With DFT (PBE), we obtain for Pb3Ti2SnO9 (Cm) (remark: doubtful: it includes the strain energy of another functional's geometry) a ΔH_f of -1.94 eV/atom. Calculations on Cu3Cd (Pmmm) with DFT (PBEsol) yield a ΔH_f of 0.04 eV/atom. With rVV10, we obtain for AlBNSb (P3m1, #156) a ΔH_f of 0.21 eV/atom. Calculations on FeCo2Ga (Cmmm) with SevenNet-0 (machine-learned potential) yield a ΔH_f of -0.16 eV/atom. When FeCo2Ga (Fm-3m) is measured, the formation enthalpy is -103.2 kJ/mol, or -0.2674 eV/atom (powder, 298 K, high-temperature direct synthesis calorimetry).